Simulation summary

chrome carbide (Cr3C2) (space group Cmcm), +2.4% uniaxial deformation along [010]
functional: DFT-r2SCAN
volume: 9 Å³ per atom
measured: unstrained Cr3C2 (Pnma): volume = 8.98 Å³/atom (diffraction)